hexagonal Co2Ga9K (No. 191) | MACE-MPA-0 (machine-learned potential) | minimum optical phonon frequency ω_min at the Γ point (imaginary modes negative) 26.66 cm^-1
tetragonal GaIn3Se4 (No. 121), +0.75% axial strain in the [001] direction | r2SCAN | strain energy 0.301 meV/atom | tension-positive uniaxial stress 0.508 GPa
tetragonal EuNb2O6 (No. 123), +1% axial strain in the [001] direction | PBEsol | cell length a 3.907 Å | cell parameter along the c axis 8.004 Å | volumetric mass density 5.895 g/cm³ | mean nearest-neighbour (NN) spacing 2.044 Å | shortest Nb–neighbor distance in the first coordination shell 1.920 Å | distance from Nb to its farthest first-shell neighbor 2.082 Å
Ir6GeAs (R-3m) | LAK (remark: doubtful: it includes the strain energy of another functional's geometry) | enthalpy of formation 0.3 eV/atom
CdZn4S5 (R3m) | PBEsol (remark: without LO-TO splitting) | highest-frequency Γ mode without LO–TO splitting 344 cm^-1
tetragonal BaBrNNa2 (No. 123) | PET-OMat-S (machine-learned potential) | minimum optical phonon frequency ω_min at the Γ point (imaginary modes negative) 33.47 cm^-1
orthorhombic AlGaNP (No. 25) | PBEsol | enthalpy of formation -0.5 eV/atom
Fe2O3 (R-3c), -3% biaxial strain in the (0001) plane | PBEsol | atomic volume 8 Å^3/atom; vs observed: unstrained Fe2O3 (C2/c): volume 10.07 Å³/atom (293 K, diffraction)
HfS4Zr, 2D sheet, uniaxially strained by +3.6% along a shortest lattice vector | HSE06@PBE | ionization potential (IP) 7.0 eV
trigonal CHfPbSn (No. 156) | PBE | atomic volume 22 Å^3/atom
tetragonal AlInN4Sc2 (No. 123) | PET-OMAD-S (machine-learned potential) | atomic volume 11 Å^3/atom
GeTiO4 (Cmmm) | SCAN | enthalpy of formation -2.6 eV/atom
rhombohedral ClNSr2 (No. 166), -3% biaxial strain parallel to (0001) | PBE | cell length a 3.797 Å | cell parameter along the c axis 21.70 Å | volumetric mass density 4.131 g/cm³ | mean nearest-neighbour (NN) spacing 2.725 Å | shortest N–neighbor distance in the first coordination shell 2.588 Å | distance from N to its farthest first-shell neighbor 2.588 Å; vs observed: unstrained ClNSr2 (R-3m): a = 3.889, c = 20.898 Å (powder diffraction)
GeO2 (C2/c) | PBEsol+D3 | atomic volume 14 Å^3/atom; vs observed: GeO2 (P42/mnm): volume 9.21 Å³/atom (diffraction)
monoclinic O5WZr (No. 5), Amm2 ordering | MACE-MPA-0 (machine-learned potential) | atomic volume 15 Å^3/atom
cubic AlFe3H (No. 221), -0.8% axial strain in the [110] direction | MACE-MPA-0 (machine-learned potential) | atomic volume 10 Å^3/atom
orthorhombic Al2AsSb (No. 31), -3% axial strain in the [010] direction | PBEsol | atomic volume 26 Å^3/atom
orthorhombic CO2 (No. 46), +1% biaxial strain parallel to (010) | PBE+D3(BJ) | strain energy 1.809 meV/atom | mean in-plane normal stress in the tension-positive convention 3.130 GPa
VFeO3 (R-3) | PBE+U | enthalpy of formation -2.1 eV/atom
AlInGa2S6 (R3) | PBE+D3 | theoretical Eg^dir 0.952 eV
monoclinic Al5CoCu3 (No. 10), P = 4 GPa | PBEsol | atomic volume 15 Å^3/atom
monoclinic Lu4O3Te3 (No. 8) | r2SCAN+D3(BJ) (remark: doubtful: it includes the strain energy of another functional's geometry) | enthalpy of formation -2.7 eV/atom
tetragonal Fe2SnV (No. 139) | PBE | atomic volume 14 Å^3/atom; vs observed: Fe2SnV (Fm-3m): volume 13.23 Å³/atom (diffraction)
hexagonal Ga3Ge (No. 194) | r2SCAN | enthalpy of formation 0.2 eV/atom